First-principles data

We ran DFT (r2SCAN) on ScAlCO (space group #186) and found that its ΔH_f is -1.93 eV/atom.
We ran hybrid DFT (HSE06) on Zn2MoO4(SO3) (space group P21) and found that its ΔH_f is -1.61 eV/atom.
When BiSn3Te4 (space group #166) is calculated with r2SCAN+rVV10, the ΔH_f is -0.20 eV/atom.
We ran DFT (r2SCAN) on Zr3GeO (space group #63) and found that its ΔH_f is -1.62 eV/atom.
When cubic perovskite RbUO3 is calculated with r2SCAN+rVV10, the ΔH_f is -3.21 eV/atom. Measurements on it find a formation enthalpy of -1521 kJ/mol (298.15 K, solution calorimetry).
When InSbTe3 (space group R3m) is calculated with HSEsol, the ΔH_f is -0.22 eV/atom.
When Ag3FeV2O8 (space group C2/c) is calculated with DFT (r2SCAN), the ΔH_f is -1.66 eV/atom.
When Nb4Cu3 (space group P6/mmm) is calculated with DFT (r2SCAN), the ΔH_f is 0.02 eV/atom.
We ran r2SCAN+rVV10 on Na6Ag7 (space group #166) and found that its ΔH_f is -0.01 eV/atom.
When Sr4PtO6 (space group R-3c) is calculated with DFT (r2SCAN), the ΔH_f is -2.50 eV/atom.
We ran DFT (r2SCAN) on Ta6C3N (space group #146) and found that its ΔH_f is -0.76 eV/atom.
When CaMgZnAs2 (space group #156) is calculated with r2SCAN+rVV10, the ΔH_f is -0.97 eV/atom.
When BaAg2SiS4 (space group #121) is calculated with r2SCAN+rVV10, the ΔH_f is -1.07 eV/atom.
We ran DFT (r2SCAN) on Pt4B3 (space group #15) and found that its ΔH_f is -0.18 eV/atom.
When Au2SnF8 (space group #2) is calculated with r2SCAN+rVV10, the ΔH_f is -1.76 eV/atom.
We ran r2SCAN+U on MnNbCl6 (space group R-3) and found that its ΔH_f is -1.50 eV/atom.